Simulation summary

manganese tetraboride (MnB4) (P21/c) / rev-vdW-DF2 / bulk modulus B 276 GPa [lab value: bulk modulus = 254 GPa (monoclinic, Peierls-distorted, synchrotron powder X-ray diffraction in diamond anvil cell)]